First-principles data

Task: estimate the r2SCAN+SOC result for Sc substituting for Cu in Ba2CuO3 (Immm) (1 out of 5) (remark: doubtful: it includes the strain energy of another functional's geometry).
Answer: ΔE_sub -4.65 eV

Task: estimate the PBEsol result for SnGe11Si4 (P1).
Answer: unit-cell parameter a 3.993 Å, lattice parameter b 6.920 Å and c 13.72 Å

Task: estimate the rVV10 result for CaZnAsCl (R-3m).
Answer: effective mass of electrons 0.12 mₑ

Q: What does SOGGA give for the (11-20) facet of K3LaBr6 (R-3) (12.4 Å thin film) (remark: doubtful: it includes the strain energy of another functional's geometry)?
A: The γ_surf is 0.21 J/m².

Task: estimate the HSE06 result for AuCu4MgZn3 (Fmm2).
Answer: near-Fermi-level density of states (DOS, window half-width ≈ 0.4 eV) 0.229 states/eV per atom and energy of mixing ΔE_mix (reference states: AuCu4Zn4 and AuCu4Mg4, both in space group I4/mmm) -9.000 meV/atom

Q: What does r²SCAN give for K6Na6Bi3Sb (Cm) (remark: doubtful: it includes the strain energy of another functional's geometry)?
A: The heat of formation is -0.53 eV per atom.

Q: What does LDA give for the (101) facet of Ru4PdSi5 (P4/mmm) (11.4 Å thin film) (remark: doubtful: it includes the strain energy of another functional's geometry)?
A: The γ_surf is 2.61 J/m².

Q: What does r²SCAN give for the (100) facet of Sr2MgRhO6 (I4/m) (5.5 Å thin film) (remark: not the ground state)?
A: The E_vac − E_CBM is 5.54 eV.

Task: estimate the EV93 result for the (110) surface of Rh4Co (I4/m) (4.2 Å film).
Answer: magnetic moment 1.28 μ_B/atom

Q: What does TM give for Ti2Ru3Ga (P-3m1)?
A: The near-Fermi-level density of states (DOS, window half-width ≈ 0.4 eV) is 0.580 states/eV per atom.

Task: estimate the PBEsol result for Li substituting for Pd (4-fold site) in CePd2Al2 (Cmme) (1 in 12).
Answer: unit-cell parameter a 5.994 Å, lattice parameter b 6.006 Å, c 10.34 Å, mean dopant–neighbour distance over the 4 closest atoms 2.538 Å and ΔV_atom/V_atom 0.309 %

Q: What does r²SCAN give for the (100) facet of Pt5Cu4 (I4/mmm) (16.1 Å thin film)?
A: The near-Fermi-level density of states (DOS, window half-width ≈ 0.2 eV) is 0.853 states/eV per atom.

Task: estimate the PBEsol result for the (100) facet of La2Ru2Al (Immm) (8.0 Å thin film).
Answer: work function φ 3.21 eV

Task: estimate the SevenNet-0 (machine-learned potential) result for Ti3Fe2Ga (P4/mmm).
Answer: heat of formation -0.46 eV per atom

Q: What does r2SCAN+D3(BJ) give for Au substituting for Se (site 1 of 2) in ε-indium monoselenide (1 out of 16) (remark: doubtful: the moment doesn't fit the electron count, so bands are partly filled on this k-mesh)?
A: The calculated largest spacing between adjacent energy levels near the Fermi level is 0.741 eV and the calculated energy gap between occupied and unoccupied states is 0.000 eV.
In the lab, undoped InSe (P-6m2) shows a band gap of 1.31 eV (4 K, near-band-edge photoluminescence peak).

Q: What does HSE06 give for CoB (cobalt monoboride) (Pnma)?
A: The GH is 178.6 GPa, the VRH Young's modulus is 456.6 GPa, the Voigt-Reuss-Hill Poisson ratio ν_VRH is 0.278, the longitudinal sound velocity vl (polycrystalline) is 8.629 km/s, the aggregate shear-wave velocity VS is 4.783 km/s and the Debye temperature from elastic wave velocities is 813.4 K.
In experiments on it, the Debye temperature is 696 K (calorimetric, low-temperature specific heat).

Task: estimate the OFR2 result for Ti4Fe4Co3IrIn4 (P-43m) (remark: doubtful: it includes the strain energy of another functional's geometry).
Answer: heat of formation -0.24 eV per atom

Q: What does HSE06 give for the (100) surface of RbCrI3 (C2/m) (6.8 Å film) (remark: doubtful: the cell's symmetry or starting geometry may have kept it from a lower structure)?
A: The calculated band gap is 1.48 eV.

Task: estimate the HSE06 result for the (10-10) surface of IrNi (R-3m) (4.6 Å film).
Answer: calculated band gap 0.00 eV

Q: What does PET-OMAD-S (machine-learned potential) give for Zr4GaSnC2 (P-6m2)?
A: The B0 is 123 GPa.

Task: estimate the r²SCAN result for Mg substituting for Ti in Ti2MoCu (P4/mmm) (1 out of 16).
Answer: unit-cell parameter a 3.174 Å, c 6.011 Å, mean dopant–neighbour distance over the 14 closest atoms 2.906 Å and ΔV_atom/V_atom 0.428 %

Q: What does MACE-MPA-0 (machine-learned potential) give for the (10-10) facet of Ti2N (dititanium nitride) (P-31m) (11.8 Å thin film)?
A: The γ_surf is 2.43 J/m².

Task: estimate the r2SCAN+rVV10 result for a neutral O interstitial in Ti4GaAlN2 (P-6m2) (32-atom cell, from the pure elements) (remark: doubtful: it includes the strain energy of another functional's geometry).
Answer: E_f -3.54 eV

Q: What does r²SCAN give for the (11-20) surface of LiSrP (P63/mmc) (10.9 Å film)?
A: The E_vac − E_CBM is 2.17 eV.